First-principles data

## ordered In0.25Al0.75As0.75P0.25 [P3m1, No. 156]
PET-OMat-S (machine-learned potential) results
mean lattice thermal conductivity at 300 K: 16.82 W/(m K)
lattice thermal conductivity across the c axis at 300 K: 20.89 W/(m K)
lattice thermal conductivity along the c axis at 300 K: 8.667 W/(m K)
mean lattice thermal conductivity at 300 K with a single isotope of each element: 16.83 W/(m K)

## gallium monosulfide [R-3m, No. 166]
PET-OMat-S+D3(BJ) (machine-learned potential) results
mean lattice thermal conductivity at 300 K: 19.21 W/(m K)
lattice thermal conductivity across the c axis at 300 K: 27.32 W/(m K)
lattice thermal conductivity along the c axis at 300 K: 2.973 W/(m K)
mean lattice thermal conductivity at 300 K with a single isotope of each element: 20.07 W/(m K)
experiment: GaS (P63/mmc): thermal conductivity = 10 W/(m K) (single crystal, in the basal plane, 295 K, steady-state heat flow)

## AlBAs2 [P-4m2, No. 115]
PET-MAD-S 1.6 (machine-learned potential) results
mean lattice thermal conductivity at 300 K: 93.98 W/(m K)
lattice thermal conductivity across the c axis at 300 K: 95.32 W/(m K)
lattice thermal conductivity along the c axis at 300 K: 91.29 W/(m K)
mean lattice thermal conductivity at 300 K with a single isotope of each element: 95.27 W/(m K)

## digallium trisulfide [I4_1md, No. 109]
GGA-PBEsol results
remark: doubtful: two programs disagree under PBEsol
mean lattice thermal conductivity at 300 K: 3.885 W/(m K)
lattice thermal conductivity across the c axis at 300 K: 4.076 W/(m K)
lattice thermal conductivity along the c axis at 300 K: 3.503 W/(m K)
mean lattice thermal conductivity at 300 K with a single isotope of each element: 3.911 W/(m K)

## ordered Cs0.5Rb0.5ZnSb [P-3m1, No. 164]
r²SCAN results
mean lattice thermal conductivity at 300 K: 2.201 W/(m K)
lattice thermal conductivity across the c axis at 300 K: 2.890 W/(m K)
lattice thermal conductivity along the c axis at 300 K: 0.822 W/(m K)
mean lattice thermal conductivity at 300 K with a single isotope of each element: 2.242 W/(m K)

## MgAs2 [I4_122, No. 98], at p = 2 GPa
PET-MAD-S 1.6 (machine-learned potential) results
mean lattice thermal conductivity at 300 K: 5.801 W/(m K)
lattice thermal conductivity across the c axis at 300 K: 5.018 W/(m K)
lattice thermal conductivity along the c axis at 300 K: 7.367 W/(m K)
mean lattice thermal conductivity at 300 K with a single isotope of each element: 5.842 W/(m K)

## BiSeO [I4/mmm, No. 139], uniaxial strain ∥ [001]: +2%
PET-OMat-S (machine-learned potential) results
mean lattice thermal conductivity at 300 K: 1.946 W/(m K)
lattice thermal conductivity across the c axis at 300 K: 2.350 W/(m K)
lattice thermal conductivity along the c axis at 300 K: 1.135 W/(m K)
mean lattice thermal conductivity at 300 K with a single isotope of each element: 1.955 W/(m K)

## CuAlS2 [P-4m2], at 9 GPa
PET-MAD-S 1.6+D3(BJ) (machine-learned potential) results
mean lattice thermal conductivity at 300 K: 6.255 W/(m K)
lattice thermal conductivity across the c axis at 300 K: 7.094 W/(m K)
lattice thermal conductivity along the c axis at 300 K: 4.576 W/(m K)
mean lattice thermal conductivity at 300 K with a single isotope of each element: 6.297 W/(m K)

## GaAlP2 [P-4m2]
PET-OMat-S (machine-learned potential) results
mean lattice thermal conductivity at 300 K: 39.07 W/(m K)
lattice thermal conductivity across the c axis at 300 K: 44.36 W/(m K)
lattice thermal conductivity along the c axis at 300 K: 28.50 W/(m K)
mean lattice thermal conductivity at 300 K with a single isotope of each element: 40.16 W/(m K)

## MgZn5S3Se3 [P3m1, No. 156]
GGA-PBEsol results
remark: doubtful
mean lattice thermal conductivity at 300 K: 11.07 W/(m K)
lattice thermal conductivity along the c axis at 300 K: 7.503 W/(m K)

## CdAl4As4S [R3m, No. 160], biaxial ε_∥ = +1.5%, (0001) plane
PET-MAD-S 1.6 (machine-learned potential) results
mean lattice thermal conductivity at 300 K: 19.25 W/(m K)
lattice thermal conductivity across the c axis at 300 K: 25.15 W/(m K)
mean lattice thermal conductivity at 300 K with a single isotope of each element: 19.51 W/(m K)

## ordered Sn0.5Ge0.5O2 [I-4m2, No. 119]
r²SCAN results
remark: doubtful
mean lattice thermal conductivity at 300 K: 12.50 W/(m K)
lattice thermal conductivity across the c axis at 300 K: 13.22 W/(m K)
lattice thermal conductivity along the c axis at 300 K: 11.06 W/(m K)
mean lattice thermal conductivity at 300 K with a single isotope of each element: 12.67 W/(m K)

## 3C-germanium carbide
PET-OMAD-S+D3(BJ) (machine-learned potential) results
mean lattice thermal conductivity at 300 K: 283.7 W/(m K)
mean lattice thermal conductivity at 300 K with a single isotope of each element: 1018 W/(m K)

## MgZrN2 [R-3m, No. 166]
PET-OMAD-S+D3(BJ) (machine-learned potential) results
mean lattice thermal conductivity at 300 K: 18.96 W/(m K)
lattice thermal conductivity across the c axis at 300 K: 22.10 W/(m K)
lattice thermal conductivity along the c axis at 300 K: 12.69 W/(m K)
mean lattice thermal conductivity at 300 K with a single isotope of each element: 19.87 W/(m K)

## ordered Sc0.75In0.25N [C2/m, No. 12]
PET-MAD-S 1.6 (machine-learned potential) results
mean lattice thermal conductivity at 300 K: 13.78 W/(m K)
mean lattice thermal conductivity at 300 K with a single isotope of each element: 13.79 W/(m K)

## Al5P4Sb [I-4], -1.5% biaxial strain in the (001) plane
PET-OMAD-S (machine-learned potential) results
mean lattice thermal conductivity at 300 K: 24.32 W/(m K)
lattice thermal conductivity across the c axis at 300 K: 24.75 W/(m K)
lattice thermal conductivity along the c axis at 300 K: 23.47 W/(m K)
mean lattice thermal conductivity at 300 K with a single isotope of each element: 24.56 W/(m K)